[LDA] Zn2SeO (P-4m2): c13 = 93.26 GPa, c33 = 112.9 GPa, c44 = 24.95 GPa, Hill-averaged Poisson ratio = 0.385, longitudinal sound speed in the polycrystalline material = 4.966 km s⁻¹, transverse wave speed c_T in a polycrystalline solid = 2.150 km s⁻¹
[PET-MAD-S 1.6 (machine-learned potential)] Au2HgSiSe3Te (Cm) (remark: doubtful: it relaxed to a cell whose proportions differ from the given one's by over 8%): atomic volume = 26.8 Å^3/atom
[r²SCAN] Cd2Zn4S5Te (P3), -4.5% biaxial strain in the (0001) plane: hole effective mass m_h* harmonically averaged over directions = 0.411 m0, strain energy = 39.56 meV atom⁻¹, average in-plane stress (σ_xx + σ_yy)/2 (tensile > 0) = -6.272 GPa
[PBEsol] CaAu2SiSe4 (I222) (remark: doubtful: it relaxed to a cell whose proportions differ from the given one's by over 8%): CBM effective mass = 0.25 m0
[r²SCAN] rock-salt SnS, at 3 gigapascals: unit cell dimension a = 5.721 angstrom, mass per unit volume = 5.347 g cm⁻³, average distance from each atom to its closest neighbor = 2.861 angstrom, distance from sulfur to the closest atom in its first coordination shell = 2.861 angstrom, maximum distance from S to its first-shell neighbors = 2.861 angstrom, change in cell volume = -4.552 %; vs experiment: SnS (Fm-3m) at ambient pressure: a = 5.8 Å (diffraction); SnS (herzenbergite, Pnma) at ambient pressure: density = 5.197 g/cm³ (calculated from cell, X-ray)
[HSE06] Hf4Si2CP (P-3m1): c33 = 247.7 GPa, c44 = 131.3 GPa, Hill-averaged Poisson ratio = 0.307, longitudinal sound speed in the polycrystalline material = 4.975 km s⁻¹, transverse wave speed c_T in a polycrystalline solid = 2.625 km s⁻¹, θ_D^el = 341.0 K
[mBEEF] Ba2Ir2Al7Tl (P2/m) (remark: doubtful: it includes the strain energy of another functional's geometry): formation energy from the elements = -0.47 eV/atom
[r²SCAN] CsTcF6 (R-3m), biaxially strained by -1.5% in the (0001) plane: atomic volume = 17.7 Å^3/atom
[r2SCANh] CsTl2NbSe4 (I-42m), on the lattice of CsTl2NbS4: calculated direct gap E_g,dir = 2.780 eV
[HSE06+D3(BJ)] C4H5N3O2 (P1), at 1.5 gigapascals: calculated energy gap = 3.35 eV
[LDA] GaPbIO6 (P312): atomic volume = 13.7 Å^3/atom
[PBEsol] B6P2AsSb3 (P3m1): incompressibility = 126 GPa
[HSE06] WCo (Pmma): DOS near E_F (about ±0.4 eV) = 0.616 states/eV per atom
[PET-OMat-S (machine-learned potential)] EuAu (Cmcm), biaxially strained by +0.8% in the (001) plane: strain energy = 0.544 meV atom⁻¹, average in-plane stress (σ_xx + σ_yy)/2 (tensile > 0) = 0.386 GPa
[SG4] Rb2AsGeH (P21/m): incompressibility = 21 GPa
[r²SCAN] NbCo2Sn (Fm-3m) (remark: doubtful: two programs disagree under PBEsol): extinction coefficient at 589 nm = 2.641
[r2SCAN+SOC] RuRhPtAl (F-43m): DOS near E_F (about ±0.2 eV) = 1.361 states/eV per atom
[MACE-MPA-0 (machine-learned potential)] Pt5Se8Te2 (P3m1) (remark: doubtful: it includes the strain energy of another functional's geometry): formation energy from the elements = -0.37 eV/atom
[PBEsol+DMFT] BaSrNiSbO6 (F-43m), -1% biaxial strain in the (001) plane: maximum PM-phase persistent d-shell moment = 0.668 μB, largest instantaneous d-shell magnetic moment = 1.379 μB, effective mass enhancement = 2.475
[HSEsol] YPd2Sn2 (P4/nmm): atomic volume = 20.9 Å^3/atom
[BEEF-vdW] tetragonal PdS, under uniaxial strain of +2.4% in the [100] direction: atomic volume = 18.2 Å^3/atom; vs experiment: unstrained PdS (P42/m): volume = 17.07 Å³/atom (diffraction)
[PBEsol+D3(BJ)] anorpiment (As2S3), at 1 gigapascals (remark: doubtful: it relaxed to a cell whose proportions differ from the given one's by over 8%): calculated direct gap E_g,dir = 1.276 eV; vs experiment: As2S3 (phase not stated) at ambient pressure: smallest direct gap = 2.8 eV (single crystal, absorption)
[WC] Ge4SiC5 (Cm), +1.5% uniaxial strain along [010]: calculated energy gap = 0.00 eV
[r²SCAN] HfZrLiCuSn4 (Pmm2): atomic volume = 20.2 Å^3/atom